Computed values

- A15 Nb3Ir, +0.5% biaxial strain parallel to (001): vdW-DF3-opt1 volume 17 Å³/atom [observed: unstrained Nb3Ir (Pm-3n): volume = 16.92 Å³/atom (diffraction)]
- CaGe3S4 (No. 6), +2.4% biaxial strain parallel to (010), zero out-of-plane strain: LDA (remark: doubtful: the cells may differ in a second way, such as a distortion that only some of them made, so their differences needn't come from the stated change) calculated band gap 0.6 eV
- AlB2PAs2 (Imm2): HSEsol calculated band gap 1.3 eV
- In2Al3PAs4 (No. 119): r²SCAN formation energy -0.5 eV/atom
- zirconium monogermanide (No. 194): HSE06 (remark: doubtful: it includes the strain energy of another functional's geometry) formation energy -0.9 eV/atom
- AlScN2 (C2/m): PBEsol (remark: doubtful) mean electronic relative permittivity 8.255, long-wavelength refractive index (mean over directions) 2.873
- HfZrSnS6 (No. 8), +2% biaxial strain parallel to (001): CAM-B3LYP calculated smallest direct gap 4.763 eV
- Pt6AlGe (No. 121): r²SCAN formation energy -0.5 eV/atom
- HfAg2 (No. 129): HSE06 lowest optical phonon at the zone centre (negative if imaginary) 63.93 cm⁻¹
- PtSn2S3Se3 (P3m1): r²SCAN (remark: doubtful: it includes the strain energy of another functional's geometry) formation energy -0.4 eV/atom
- MgHf2N (C2/m): r²SCAN density of states within about 0.4 eV of the Fermi level 0.480 states/eV per atom, highest zone-centre vibration of the computed cell 526.2 cm⁻¹
- Sr2Cu2CdO2Se2 (No. 139): HSE06 formation energy -1.4 eV/atom